Calculated properties

HSE06 hybrid DFT run on Ca2HgP2 (I4/mmm) finished: ΔH_f = -0.88 eV/atom
PET-OMAD-S (machine-learned potential) run on HgCaBr₂ (R3̄m) finished: ΔH_f = -1.53 eV/atom
GGA-PBEsol run on GaInCu₂Te₄ (I4̄) finished: ΔH_f = -0.22 eV/atom
HSE06 hybrid DFT run on Ti₃SeS (Cmcm) finished: ΔH_f = -1.15 eV/atom
rMS-RPBEl run on Ba2ScBiO6 (Fm-3m) finished: ΔH_f = -2.29 eV/atom
PET-MAD-S 1.6 (machine-learned potential) run on ZnPt₂Ir (P4/mmm) finished: ΔH_f = -0.19 eV/atom
r2SCAN+SOC run on AlGa₄PSb₄ (R3m) finished: ΔH_f = -0.24 eV/atom
PET-OMAD-S (machine-learned potential) run on Al2AsSb (P-4m2) finished: ΔH_f = -0.25 eV/atom
r2SCAN meta-GGA run on Zn₃Mg₃SeTe₅ (P3m1) finished: ΔH_f = -0.82 eV/atom
DFT-LDA run on niobium carbide (P6̄m2) finished: ΔH_f = -0.22 eV/atom; vs observed: NbC (Fm-3m): formation enthalpy = -141 kJ/mol
DFT-LDA run on Pb2SnSSe2 (Imm2) (remark: doubtful: it includes the strain energy of another functional's geometry) finished: ΔH_f = -0.49 eV/atom
DFT-LDA run on Ga₂SSeTe (Cm) (remark: doubtful: it includes the strain energy of another functional's geometry) finished: ΔH_f = -0.47 eV/atom